| formula | space group | system | functional | remark | result | expt. |
|---|---|---|---|---|---|---|
| BaSi4O9 | P-6c2 | - | HISS | - | calculated widest DOS gap near the Fermi level EF 7.105 eV; calculated HOMO-LUMO energy gap ΔEHL 7.105 eV | - |
| BeZn3Se4 | P-43m | Sb substituting for Zn, 1 in 12 | DFT (PBEsol) | - | calculated widest DOS gap near the Fermi level EF 0.783 eV; calculated HOMO-LUMO energy gap ΔEHL 0.182 eV | - |
| lithium hexafluorostannate (Li2SnF6) | #136 | neutral H interstitial (H_i), 36 atoms/cell | hybrid DFT (HSE06) | - | calculated widest DOS gap near the Fermi level EF 5.549 eV; calculated HOMO-LUMO energy gap ΔEHL 0.000 eV | - |
| CaSr2BaSe4 | #10 | - | r2SCAN+rVV10 | - | calculated widest DOS gap near the Fermi level EF 2.454 eV; calculated HOMO-LUMO energy gap ΔEHL 2.454 eV | - |
| Bi2Ba4S | #12 | neutral interstitial S (S_i), 28 atoms/cell | evGW0@r2SCAN | - | calculated widest DOS gap near the Fermi level EF 0.773 eV; calculated HOMO-LUMO energy gap ΔEHL 0.773 eV | - |
| Rb5H3Cl2 | #12 | neutral Cl vacancy (V_Cl), 30 atoms/cell | DD-r2SCANH | - | calculated widest DOS gap near the Fermi level EF 2.786 eV; calculated HOMO-LUMO energy gap ΔEHL 2.300 eV; net μ_spin per cell 1 μ_B; maximum spin magnetic moment on a single atom 0.014 μ_B | - |
| Ge3SSeTe | P1 | - | hybrid DFT (HSE06) | - | calculated widest DOS gap near the Fermi level EF 0.569 eV; calculated HOMO-LUMO energy gap ΔEHL 0.569 eV | - |
| LiScAuAl | F-43m | Lu substituting for Sc, 1 in 8 | DD-PBE0 | - | calculated widest DOS gap near the Fermi level EF 0.509 eV; calculated HOMO-LUMO energy gap ΔEHL 0.509 eV | - |
| Cd5Hg3Te8 | Fmm2 | - | TASK | - | calculated widest DOS gap near the Fermi level EF 0.931 eV; calculated HOMO-LUMO energy gap ΔEHL 0.931 eV | - |
| ilmenite-type zinc metagermanate | - | - | HISS | - | calculated widest DOS gap near the Fermi level EF 5.831 eV; calculated HOMO-LUMO energy gap ΔEHL 5.831 eV | - |
| Tl2LaRbBr6 | #146 | Se atom occupying a Br lattice site (Se_Br) (2-fold site), Se doping level: 8.33% | hybrid DFT (HSE06) | - | calculated widest DOS gap near the Fermi level EF 2.941 eV; calculated HOMO-LUMO energy gap ΔEHL 1.283 eV; net μ_spin per cell 1 μ_B; maximum spin magnetic moment on a single atom 0.479 μ_B | - |
| delafossite YCuO2 | R-3m | P substituting for Cu, 1 in 13 | PBE0-1/3 | - | calculated widest DOS gap near the Fermi level EF 3.509 eV; calculated HOMO-LUMO energy gap ΔEHL 3.509 eV; net μ_spin per cell 2 μ_B; maximum spin magnetic moment on a single atom 0.645 μ_B | undoped YCuO2 (phase not stated): optical gap = 3.5 eV |
| cadmium(II) iodide (CdI2) | - | S atom occupying an I lattice site (S_I) in a sheet, 1 of 24 replaced | HISS | - | calculated widest DOS gap near the Fermi level EF 2.063 eV; calculated HOMO-LUMO energy gap ΔEHL 1.729 eV; net μ_spin per cell 1 μ_B; maximum spin magnetic moment on a single atom 0.690 μ_B | - |
| Ga5In2P3Sb4 | #1 | Si atom occupying a Ga lattice site (Si_Ga) (site 3 of 5), 1 of 15 replaced | hybrid DFT (HSE06) | - | calculated widest DOS gap near the Fermi level EF 0.471 eV; calculated HOMO-LUMO energy gap ΔEHL 0.000 eV | - |
| potassium germyl (KGeH3) | #31 | neutral H vacancy (V_H) (site 2 of 2), 40 atoms/cell | HISS | doubtful | calculated widest DOS gap near the Fermi level EF 2.046 eV | - |
| Zn2SeTe | #25 | P atom occupying a Se lattice site (P_Se) (site 2 of 2), 1 of 6 replaced | DFT (r2SCAN) | - | calculated widest DOS gap near the Fermi level EF 1.611 eV; calculated HOMO-LUMO energy gap ΔEHL 0.000 eV | undoped ZnSe0.5Te0.5 (alloy, F-43m): band gap = 2.12 eV |
| Ge3Si | Pm | Sn substituting for Ge (site 3 of 12), 1 in 24 | hybrid DFT (HSE06) | - | calculated widest DOS gap near the Fermi level EF 0.806 eV; calculated HOMO-LUMO energy gap ΔEHL 0.806 eV | - |
| alpha-magnesium sesquicarbide | - | - | GAM | - | calculated widest DOS gap near the Fermi level EF 1.898 eV; calculated HOMO-LUMO energy gap ΔEHL 1.898 eV | - |
| Rb2TeBr4I2 | #87 | neutral I vacancy (V_I), 36 atoms/cell | hybrid DFT (HSE06) | - | calculated widest DOS gap near the Fermi level EF 1.360 eV; calculated HOMO-LUMO energy gap ΔEHL 1.360 eV; net μ_spin per cell 1 μ_B; maximum spin magnetic moment on a single atom 0.344 μ_B | - |
| strontium orthostannate (Sr2SnO4) | #138 | Pb atom occupying a Sn lattice site (Pb_Sn), 1 of 4 replaced | hybrid DFT (HSE06) | - | calculated widest DOS gap near the Fermi level EF 3.744 eV; calculated HOMO-LUMO energy gap ΔEHL 3.744 eV | undoped Sr2SnO4 (Cmce): optical gap = 4.6 eV (roughly, at an unstated temperature, by optical absorption) |
| Pb3SrTe4 | #65 | - | WC | - | calculated widest DOS gap near the Fermi level EF 1.035 eV; calculated HOMO-LUMO energy gap ΔEHL 1.035 eV | - |
| Gd2Sn2O7 | Fd-3m | V substituting for Sn, 1 in 8 | DD-RSH-CAM | doubtful | calculated widest DOS gap near the Fermi level EF 5.492 eV | undoped Gd2Sn2O7 (Fd-3m): band gap = 4.9 eV (experimental value quoted from Pei et al.) |
| Rb2Sr4Bi2O9F | Pmmm | middle pair | hybrid DFT (HSE06) | - | calculated widest DOS gap near the Fermi level EF 1.696 eV | - |
| Hf2Pt | Fd-3m | Ti substituting for Hf (14-fold site), 1 in 16 | Hartree-Fock | - | calculated widest DOS gap near the Fermi level EF 4.508 eV; calculated HOMO-LUMO energy gap ΔEHL 4.508 eV | - |
| HgCd5Te6 | #146 | neutral Cd vacancy (V_Cd) (site 2 of 3), 24 atoms/cell | DD-r2SCANH | doubtful | calculated widest DOS gap near the Fermi level EF 1.036 eV; net μ_spin per cell 0.249 μ_B; maximum spin magnetic moment on a single atom 0.050 μ_B | - |
| Al3Ga3P4As2 | #156 | neutral antisite As on the Al sublattice (As_Al) (site 1 of 3), 48 atoms/cell | DFT (r2SCAN) | - | calculated widest DOS gap near the Fermi level EF 0.262 eV; calculated HOMO-LUMO energy gap ΔEHL 0.262 eV | - |
| Ta2O5 | Cmmm | Pd substituting for Ta, 8.33% Pd | PBEsol+SOC | doubtful | calculated widest DOS gap near the Fermi level EF 0.834 eV | undoped Ta2O5 (phase not stated): band gap = 3.9 eV |
| Sn5O6 | #14 | Se atom occupying an O lattice site (Se_O) (site 2 of 3), 1 of 24 replaced | DD-RSH-CAM | - | calculated widest DOS gap near the Fermi level EF 2.458 eV; calculated HOMO-LUMO energy gap ΔEHL 2.458 eV | - |
| In2B3N5 | #8 | - | DFT-LDA | - | calculated widest DOS gap near the Fermi level EF 0.268 eV; calculated HOMO-LUMO energy gap ΔEHL 0.268 eV | - |
| Cd8SSe7 | #156 | - | hybrid DFT (HSE06) | - | calculated widest DOS gap near the Fermi level EF 1.587 eV; calculated HOMO-LUMO energy gap ΔEHL 1.587 eV | - |
| InGa2As3 | P31m | - | hybrid DFT (HSE06) | - | calculated widest DOS gap near the Fermi level EF 0.689 eV; calculated HOMO-LUMO energy gap ΔEHL 0.689 eV | - |
| ZnMg2S3 | #9 | In atom occupying a Mg lattice site (In_Mg) (site 2 of 2), 1 of 12 replaced | WC | doubtful: the moment doesn't fit the electron count, so bands are partly filled on this k-mesh | calculated widest DOS gap near the Fermi level EF 1.971 eV; calculated HOMO-LUMO energy gap ΔEHL 0.000 eV | - |